Computed values

Compound  Symmetry  System  Functional  V/N [Å^3/atom]  measured
InNaTe₂  I4/mcm  -  MACE-MPA-0 (machine-learned potential)  32.4  volume 31.53 Å³/atom (diffraction)
HfMo3N4  P2/m  -1% biaxial strain in the (001) plane  PBE  10.4  -
Si₈Ti₃V  C222  -2% biaxial strain in the (001) plane  CHGNet 0.3.0 (machine-learned potential)  13.5  -
AlInO₃  R3  +2.25% biaxial strain in the (0001) plane  MACE-MPA-0 (machine-learned potential)  11.5  -
O₃PbZr  Cmcm  +1.6% uniaxial strain along [100]  r2SCAN  14.3  unstrained O3PbZr (Pbam): volume 14.27 Å³/atom (100 K, diffraction)
GaIn₂P₃  P3m1  +1% biaxial strain in the (0001) plane  PBEsol  23.9  -
O₆PbSnZr₂  Pmm2  -  SevenNet-l3i5 (machine-learned potential)  15.1  -
Cd₂Zr  I4/mmm  -  PBE  21.7  -
L10 FeNi  -  -  EAM (force field)  10.3  volume 11.49 Å³/atom (diffraction)
L12 NbRu₃  -  -2.4% biaxial strain in the (001) plane  r2SCAN  14.2  -
Al₃CuGa₂O₈  P1  -  PBE  10.3  -
Cs2ClBr  R-3m  -  PBEsol+D3(BJ)  41.4  -
Mg3Cd3SeTe5  P3m1  +3.6% biaxial strain in the (10-10) plane  PBEsol  33.8  -
C₃Ge₃Pb₂Si₄  P3m1  -  r2SCAN+rVV10  17.8  -
HfZrN2  C2/m  -  PBEsol  11.6  -
ordered Hf₀.₅Zr₀.₅O₂  Pc  -  PBE  11.5  -